{"formula": "MnP-type nickel monosilicide", "sg": "Pnma", "xc": "revTPSS", "net magnetization [μ_B/atom]": 0.0}
{"formula": "NaBeMnF5", "sg": "P-1", "xc": "r²SCAN+U", "modulus of rigidity (G) [GPa]": 24, "Young's modulus [GPa]": 62}
{"formula": "Sc6GeTe5", "sg": "P-62m", "xc": "r²SCAN", "net magnetization [μ_B/atom]": 0.0}
{"formula": "Ta2MoBe2", "sg": "P4/mbm", "case": "(110) slab", "xc": "r²SCAN", "surface energy σ [J m⁻²]": 3.1}
{"formula": "defect chalcopyrite HgGa2Se4", "sg": "I-4", "xc": "HSE", "calculated E_g^dir [eV]": 1.90, "calculated E_gap with SO coupling [eV]": 1.75, "experimental value": "smallest direct gap = 1.95 eV (thiogallate, 300 K, optical), band gap = 1.95 eV"}
{"formula": "ordered Hf0.5Zr0.5O2", "sg": "P-4m2", "case": "carriers: electrons", "xc": "HSE", "smallest vertical energy difference, up to 5 eV, between the electron band and the next band near the conduction band edge in HSE06 [eV]": 0.22}
{"formula": "HgInAlTe4", "sg": "I-4", "xc": "derived from HSE06, and from the study of doping limits (r²SCAN+rVV10, against HSE06's band edges)", "energy difference between the n-type and p-type doping limits [eV]": 1.04}
{"formula": "BaSnSb2", "sg": "I4/mcm", "xc": "r²SCAN", "bulk modulus B_0 [GPa]": 34}
{"formula": "Ga2Si2O7", "sg": "P21/c", "xc": "PBE0", "volume per atom [Å³ per atom]": 11}
{"formula": "Y7RhNb8O32", "sg": "C2", "case": "no spin", "xc": "r²SCANh", "crystal density [g/cc]": 5.68}
{"formula": "Mg2HgCdSe4", "sg": "I-42m", "case": "(001) surface", "xc": "r²SCAN+rVV10", "electron affinity at the semilocal level [eV]": 4.53, "ionisation energy I at the semilocal level [eV]": 6.03}
{"formula": "GdCuGe", "sg": "P6_3/mmc", "xc": "r²SCAN", "remark": "the magnetic order is undecided", "net magnetization [μ_B/atom]": 2.4}
{"formula": "Zn2C", "sg": "Pn-3m", "case": "no spin", "xc": "r²SCAN", "E_f [eV atom⁻¹]": 0.6}
{"formula": "orthorhombic perovskite erbium orthoaluminate", "xc": "HSE", "crystal density [g/cc]": 8.07, "E_hull (compound itself excluded from the hull) [meV per atom]": 6}
{"formula": "Zr2TiAl3", "sg": "P4/mmm", "xc": "r²SCAN", "net magnetization [μ_B/atom]": 0.0}
{"formula": "BaCaGa4O8", "sg": "Imm2", "case": "(011) slab", "xc": "r²SCAN", "surface energy σ [J m⁻²]": 1.2}
{"formula": "MnCoGe4", "sg": "I4/m", "case": "(211) slab", "xc": "r²SCAN", "surface energy σ [J m⁻²]": 0.9}
{"formula": "Na3Sr3Bi2P", "sg": "P-62m", "xc": "evGW0", "calculated VBM–CBM gap [eV]": 1.6}
{"formula": "Zr3Co8Cu", "sg": "R3m", "xc": "r²SCAN", "crystal density [g/cc]": 8.35, "cohesive energy of the solid [eV atom⁻¹]": 5.06, "total DOS at the Fermi energy [per eV per atom]": 0.94}
{"formula": "Ta3S2", "sg": "I4/mmm", "case": "no spin", "xc": "r²SCAN+D4", "calculated VBM–CBM gap [eV]": 0.0}
{"formula": "Heusler ScAu2In", "xc": "GGA-PBEsol", "net magnetization [μ_B/atom]": 0.0}
{"formula": "LiLaSb2", "sg": "P4/nmm", "xc": "r²SCAN", "volume per atom [Å³ per atom]": 27}
{"formula": "Ca2Rh3Si5", "sg": "Ibam", "case": "(101) slab", "xc": "r²SCAN", "vacuum work function [eV]": 4.0}
{"formula": "BaAu2SiSe4", "sg": "I222", "xc": "r²SCANh", "net magnetization [μ_B/atom]": 0.0}